Computed values

Q: What does PET-OMAD-S (machine-learned potential) give for Bi5As3Se12 in Pm (remark: doubtful: it relaxed to a cell whose proportions differ from the given one's by over 8%)?
A: The V/N is 26.5 Å³ per atom.

Q: What does HSE06 hybrid DFT give for barium chromate in I41/amd?
A: The V/N is 17.7 Å³ per atom.
Measurements on BaCrO4 (Pnma) find a volume of 15.38 Å³/atom (diffraction).

Task: estimate the r2SCAN meta-GGA result for AlInHf2 in P4/mmm.
Answer: V/N 19.9 Å³ per atom

Q: What does GGA-PBEsol give for Hg2Cd2SiGeSe8 in C2?
A: The V/N is 25.7 Å³ per atom.

Q: What does GGA-PBEsol give for Ni3SrGe2 in P63/mmc?
A: The V/N is 16.3 Å³ per atom.

Q: What does SG4 give for Cd4Zn2S5Se in P1?
A: The V/N is 23.3 Å³ per atom.

Task: estimate the GGA-PBEsol result for Ir4ZrHf3Sb4 in P-42m.
Answer: V/N 21.1 Å³ per atom

Q: What does r2SCAN meta-GGA give for YZrN2 in R-3m?
A: The V/N is 13.1 Å³ per atom.